| Formula | Space group | System | Functional | Remark | Result | measured |
|---|---|---|---|---|---|---|
| SiGe | C2/m | +1.5% biaxial strain in the (100) plane | GGA-PBE | - | longest Si bond length in the first coordination shell 2.454 Å; out-of-plane strain ε⊥ for the (100) orientation -0.608 % | - |
| Hf2Ru2AsP | P-6 | +2% biaxial strain in the (0001) plane | LDA | - | average volume per atom 15.3 Å3/atom | - |
| AgTiAl2 | P-6m2 | - | PET-OMat-S (machine-learned potential) | without LO-TO splitting | highest optical phonon frequency at Γ 318 cm-1 | - |
| L10 FeNi | P4/mmm | - | PET-OMat-S (machine-learned potential) | - | average volume per atom 11.2 Å3/atom | volume 11.49 Å³/atom (diffraction) |
| rhombohedral AgInO3 | R3m | - | GGA-PBE | - | density of states within about 0.2 eV of the Fermi energy 0.313 states/eV per atom | - |
| rhombohedral Cd2S4SeZn3 | R3m | (0001)-plane biaxial strain: -2.4% | GGA-PBEsol | - | me* 0.12 m₀ | - |
| WMoS4 | - | sheet, +0.75% uniaxial strain in its plane, at right angles to a shortest lattice vector | GLLB-SC | - | calculated direct band gap 2.429 eV | - |
| diamond-structure elemental lead | - | - | LDA (VWN) | - | density of states within about 0.2 eV of the Fermi energy 0.281 states/eV per atom; average Fermi velocity 8.160 10⁵ m/s | - |
| monoclinic MgS3Zn2 | Cc | - | LDA | - | average volume per atom 19.7 Å3/atom | - |
| orthorhombic BaCrCsO3 | Cmce | - | r²SCAN | - | magnetization M 0.50 Bohr magnetons per atom | - |
| monoclinic CdCuO2 | P21/m | cell parameters taken from CdSnO2 | PBE+D3(BJ) | - | average nearest-neighbor distance 1.954 Å; average of the 4 shortest interatomic distances from the Cu site 1.885 Å | - |
| monoclinic Ge2NiPt3Si2 | Pm | - | GGA-PBEsol | - | enthalpy of formation -0.58 eV/atom | - |
| tungsten(IV) telluride (WTe2) | - | 2D sheet | r²SCAN | - | mean 2D Young's modulus 91.49 N/m | - |
| W3Mo2Si10 | Fmmm | +4.5% uniaxial strain along [100] | r²SCAN | - | density of states within about 0.4 eV of the Fermi energy 0.098 states/eV per atom | - |
| orthorhombic vanadium(IV) oxide (VO2) | Pmc21 | - | MACE-MPA-0 (machine-learned potential) | not the ground state | average volume per atom 11.4 Å3/atom | VO2 (P21/c): volume 9.84 Å³/atom (diffraction) |
| cubic AuCu2In | F-43m | external pressure of 4 GPa | GGA-PBEsol | - | a 6.198 Å; calculated density 12.24 g/cm3; average nearest-neighbor distance 2.684 Å; minimum first-shell distance around In 2.684 Å; longest In bond length in the first coordination shell 2.684 Å; ΔV/V -2.710 % | - |
| tetragonal Ge4S3SnTe2 | I4mm | - | LDA | doubtful: the gap is so narrow that the bands may be crossed or inverted | calculated direct band gap 0.328 eV | - |
| tetragonal Al3Te4Y | I422 | cell parameters taken from YIn3Te4 | r²SCAN | - | density of states within about 0.2 eV of the Fermi energy 0.680 states/eV per atom | - |
| rhombohedral AlO4ScZn | R3m | - | MACE-MPA-0 (machine-learned potential) | - | bulk modulus K 171 GPa | - |
| tetragonal NbO8Si2Y | I-4 | (100)-plane biaxial strain: -0.75% | GGA-PBEsol | - | directionally averaged hole effective mass (harmonic mean) 1.419 m₀; strain energy 1.409 meV atom⁻¹; direction-averaged in-plane stress σip (positive for tension) -2.757 GPa | - |
| hcp Cu | P63/mmc | +2% biaxial strain in the (0001) plane | GFN1-xTB (tight binding) | - | lowest optical phonon frequency at Γ (imaginary shown as negative) 70.95 cm-1 | - |
| monoclinic bismuth antimonate (BiSbO4) | P21/c | (001)-plane biaxial strain: -4.5% | GLLB-SC | - | calculated direct band gap 3.155 eV | - |
| hexagonal AsCdClMg | P-6m2 | - | GGA-PBEsol | - | a 4.547 Å; length of lattice vector c 5.587 Å; calculated density 4.101 g/cm3; average nearest-neighbor distance 2.625 Å | - |
| rhombohedral As2Ga4InP3 | R3m | - | GGA-PBEsol | - | directionally averaged hole effective mass (harmonic mean) 0.133 m₀ | - |
| 1T-titanium(IV) selenide | - | - | PBE+D3(BJ) | - | density of states within about 0.2 eV of the Fermi energy 0.313 states/eV per atom; average Fermi velocity 4.198 10⁵ m/s; Drude ħω_p (rms average over x, y and z) 2.821 eV; unscreened plasma energy in the basal plane 3.094 eV; c-axis Drude plasma frequency 2.172 eV; orientationally averaged ρλ figure of merit 30.16 10⁻¹⁶ Ω m² | plasma energy 0.992 eV (single crystal, in the basal plane, 300 K, Drude-Lorentz fit to infrared reflectance) |
| monoclinic Mg2O5Zn3 | Cm | [010]–[001] shear strain: +3% | GGA-PBEsol | - | me* 0.24 m₀ | - |
| orthorhombic O4PtRh | Cmmm | +1.5% strain along the [010] axis, no transverse cell relaxation | MACE-MPA-0 (machine-learned potential) | - | strain energy 2.590 meV atom⁻¹; axial stress under uniaxial loading (tensile positive) 4.800 GPa | - |
| cubic samarium(II) sulfide (SmS) | Fm-3m | +2% [110] uniaxial strain | SCAN | - | magnetization M 2.94 Bohr magnetons per atom | - |
| wurtzite magnesium telluride | - | +0.8% [0001] uniaxial strain | GW (G0W0@PBEsol) | - | calculated direct band gap 3.481 eV | unstrained MgTe (β, wurtzite, P63mc): band gap 3.49 eV (direct) |
| rhombohedral germanium(II) selenide | - | - | GGA-PBE | - | calculated density 5.321 g/cm3; average nearest-neighbor distance 2.674 Å; a 3.975 Å; length of lattice vector c 10.37 Å; average of the 3 shortest interatomic distances from the Se site 2.674 Å | c = 10.01 Å (powder XRD); GeSe (orthorhombic, Pnma): density 5.6 g/cm³ (298 K) |
| orthorhombic AgK2S4Sb | Fddd | - | revPBE | - | calculated Eg 1.53 eV | - |
| orthorhombic tridymite (SiO2) | C2221 | - | GGA-PBE | - | longest O bond length in the first coordination shell 1.626 Å | - |